ScPdIn₅ (space group P4/mmm, tetragonal)
functional: r2SCAN
density of states within about 0.2 eV of the Fermi energy: 0.376 states/eV per atom

Lu₂O₂S (space group P-3m1, trigonal)
functional: HSE06
theoretical electronic band gap: 4.19 eV
expt.: band gap 4.48 eV (powder, diffuse reflectance)

Sc₂Se₃ (space group R-3m, rhombohedral)
functional: TPSSh
theoretical direct band gap: 2.685 eV
expt.: Sc2Se3 (Fddd): band gap 2.13 eV

Ga₄AlPAs₄ (space group R3m, rhombohedral)
functional: GFN1-xTB (tight binding)
remark: without LO-TO splitting
top zone-centre optical mode: 396 1/cm

K2Na2SeTe (space group P4mm)
functional: PET-OMat-S (machine-learned potential)
bulk elastic modulus: 18 GPa

ScCo3B2 (space group P6/mmm), +3% uniaxial strain along [11-20]
functional: LDA
density of states within about 0.2 eV of the Fermi energy: 0.490 states/eV per atom
E_strained − E_unstrained: 8.885 meV/atom
σ (uniaxial, tension positive): 9.252 GPa

CaMg2PAs (space group P3m1)
functional: vdW-DF3-opt1
heat of formation: -1.02 eV per atom

GeSn₂Te₂Se (space group C2, monoclinic)
functional: PET-OMat-S (machine-learned potential)
heat of formation: -0.26 eV per atom

H₃F₂ (space group P1, triclinic), at 4.5 GPa
functional: PET-OMAD-S+D3(BJ) (machine-learned potential)
remark: without LO-TO splitting
top zone-centre optical mode: 4175 1/cm

As₂OS₂ (space group Cmc2₁, orthorhombic)
functional: LDA
theoretical electronic band gap: 1.17 eV

HfRuI6 (space group P-31m)
functional: PET-MAD-S 1.6+D3(BJ) (machine-learned potential)
heat of formation: -0.99 eV per atom

Y₄Al₃GaO₁₂ (space group P-1, triclinic)
functional: PBEsol
heat of formation: -3.27 eV per atom

TiAl5 (space group R-3c)
functional: HSE06
remark: doubtful: it includes the strain energy of another functional's geometry
heat of formation: -0.22 eV per atom

Ta₄NiCo (space group I422, tetragonal), +0.5% uniaxial strain along [001]
functional: HSE06
V/N: 15.4 Å^3/atom

ordered Si₀.₅Ge₀.₅ (space group Amm2, orthorhombic), +3% shear strain between [100] and [001]
functional: revTPSS
E_strained − E_unstrained: 4.064 meV/atom
τ: 2.054 GPa

WHfVO6 (space group P312)
functional: LDA
remark: not the ground state
V/N: 10.6 Å^3/atom

Ba₂Mn₂Ni₂Sb₃As (space group C2, monoclinic)
functional: PBEsol
net magnetization: 0.64 Bohr magnetons per atom

TaWV2S8 (space group Pmm2), +2.4% biaxial strain in the (010) plane, other dimensions held
functional: LDA
theoretical electronic band gap: 0.00 eV

InB₃P₄ (space group Cm, monoclinic)
functional: r2SCAN
remark: without LO-TO splitting
top zone-centre optical mode: 755 1/cm

zinc-blende MgTe
functional: GW (G0W0 from r2SCAN)
theoretical electronic band gap: 3.99 eV
expt.: band gap 3.6 eV

wurtzite ZnTe (space group P63mc), +3% uniaxial strain along [0001]
functional: bond-order (force field)
V/N: 27.8 Å^3/atom
expt.: unstrained ZnTe (P63mc): volume 27.59 Å³/atom (diffraction)

MgZnO2 (space group I41/amd)
functional: SevenNet-0 (machine-learned potential)
V/N: 9.9 Å^3/atom

CoCuZnAl (space group Cmm2)
functional: HSE06
net magnetization: 0.36 Bohr magnetons per atom

Sr₂CaO₃ (space group P-3m1, trigonal)
functional: SOGGA
heat of formation: -2.81 eV per atom

WNi₂Cu (space group P4/mmm, tetragonal)
functional: PBEsol
V/N: 11.9 Å^3/atom

Zr3S2Se4 (space group R3), +2% uniaxial strain along [0001]
functional: r2SCAN+D3(BJ)
lowest ω_opt(Γ) (< 0 if imaginary): 64.51 1/cm

Cr3Si-type V₃Pt
functional: HSE06
V/N: 13.5 Å^3/atom
expt.: volume 13.95 Å³/atom (diffraction)

ScAl₄AgSe₈ (space group R3m, rhombohedral)
functional: PBEsol
electron effective mass m*: 0.13 m_e

Al₃GaP₂As₂ (space group Amm2, orthorhombic), +0.8% uniaxial strain along [100]
functional: PBEsol
E_strained − E_unstrained: 0.496 meV/atom
σ (uniaxial, tension positive): 0.920 GPa

SrTiF₆ (space group R-3m, rhombohedral)
functional: r2SCAN
lattice parameter a: 7.157 Å
c-axis lattice parameter: 6.985 Å
ρ: 4.011 g/cm³
mean nearest-neighbour distance: 1.965 Å

Lu4Pd3PtBi4 (space group P-43m)
functional: HSE06
lowest ω_opt(Γ) (< 0 if imaginary): 76.99 1/cm

MgZnNa₂F₆ (space group Fm-3m, cubic)
functional: vdW-DF3-opt1
remark: doubtful
harmonic mean of the directional hole effective masses: 4.798 m_e